Compound & Space group & lab value & Functional & Remark & Compression modulus [GPa] \\
\hline
Cs2SeN2 & R-3m & - & PET-MAD-S 1.6+D3(BJ) (machine-learned potential) & - & 15 \\
Pd-In-Ga-Al compound Pd4InGaAl4 & C2/m & - & DFT (PBEsol) & - & 134 \\
Mn2PtPd & P4/mmm & - & SevenNet-0 (machine-learned potential) & not the ground state & 160 \\
calcium silver arsenide (Ca4AgAs) & P2/m & - & HSE06+D3(BJ) & - & 25 \\
ordered Ge0.3Si0.7 & Imm2 & - & PET-MAD-S 1.6 (machine-learned potential) & - & 82 \\
aluminium niobate (AlNbO4) & F-43m & - & BLYP & - & 88 \\
HfTiNbIn & P4mm & - & DFT (PBEsol) & - & 118 \\
zirconium titanium tantalum nitride (ZrTi2TaN4) & R3m & - & DFT (PBEsol) & - & 300 \\
Nb-Fe-Co compound Nb2Fe3Co & R-3m & - & r2SCAN meta-GGA & doubtful & 176 \\
barium hafnium tin oxide (Ba3Hf2SnO9) & P-3m1 & - & PET-OMAD-S (machine-learned potential) & - & 158 \\
CsRbBr2F2 & I4mm & - & B3LYP+SOC & - & 15 \\
ordered GeTe0.25Se0.75 & R3m & GeTe0.25Se0.75 (alloy, P63mc): bulk modulus = 20 GPa (synchrotron powder XRD in a diamond anvil cell) & PET-OMAD-S (machine-learned potential) & - & 37 \\